We ran B3PW91 on trigonal GeBi4Te7 (space group P-3m1, No. 164) (strained +4.5% in shear between [1-100] and [0001]) and found that its computed minimum direct band gap is 1.328 eV. In experiments on unstrained GeBi4Te7 (P-3m1), the band gap is 0.22 eV (0 K, intrinsic conductivity against temperature).
When tetragonal CuKCs4O2Te (space group P4/mmm, No. 123) (with the lattice vectors of Cs4KCuO2Se) is calculated with PBEsol, the lowest optical phonon frequency at Γ (imaginary shown as negative) is 19.02 1/cm.